DFT results

With r²SCAN, we obtain for a (110) film of GaSb (about 9 Å thick) an ionization potential (IP) of 4.62 eV.
With PBEsol, we obtain for B replacing Si (B_Si) in naquite (FeSi) (1 in 16) (remark: doubtful) a substitution energy of 1.56 eV.
With PBEsol, we obtain for a 2D sheet of Y₃ICl₂ (remark: doubtful: the cell and its end members may not have kept one structure) a ΔE_mix vs. isostructural 2D YCl and 2D YI of -8.096 meV atom⁻¹.
Calculations on InSn in P4/mmm, #123 with PBE yield a density of states within about 0.4 eV of the Fermi energy of 0.540 states/eV per atom, a Drude plasma energy ħω_p averaged over directions of 9.853 eV, a ħω_p,ab of 10.02 eV, an unscreened plasma frequency along c of 9.505 eV, a mean ρ_0 × λ over crystal directions of 7.168 10⁻¹⁶ Ω m² and a bulk resistivity × MFP, basal plane of 6.965 10⁻¹⁶ Ω m².
Calculations on orthorhombic Cu₂GeSe₃ with PET-OMAD-S (machine-learned potential) yield a volume per atom of 21.1 Å3/atom. Experimentally, Cu2GeSe3 (Cc) has a volume of 21.48 Å³/atom (293 K, diffraction).
With PBE, we obtain for PtPd₂ (001) in I4/mmm, #139 (17.8 Å film) a density of states within about 0.2 eV of the Fermi energy of 2.077 states/eV per atom.
With r2SCAN+rVV10, we obtain for NbMoSe₂Te₂ in P6̄m2, #187 a lattice parameter a of 3.511 Å and a unit-cell edge length c of 13.36 Å.
Calculations on Ti₂CN (101̄0) in R3̄m, #166 (5.2 Å film) with rev-vdW-DF2 yield a density of states within about 0.2 eV of the Fermi energy of 0.647 states/eV per atom.
Calculations on PbSi₅ in P3m1, #156 with LDA yield a density of states within about 0.4 eV of the Fermi energy of 0.140 states/eV per atom.
With PBE, we obtain for the (0001) surface of alpha-quartz GeO2 in P3121 (9.4 Å film) (remark: doubtful: it includes the strain energy of another functional's geometry) a surface energy of 1.06 J/m^2.
Calculations on a neutral Cl vacancy in ZrPCl in P3m1 (under +0.8% of biaxial strain in the (0001) plane, 27-atom cell, from the pure elements) with LDA (remark: doubtful: it includes the strain energy of another functional's geometry) yield a formation energy of 4.12 eV.
With SevenNet-0 (machine-learned potential), we obtain for RuNiAl₂ in P4/mmm, #123 (remark: without LO-TO splitting) an ω_max(Γ) of 394 cm-1.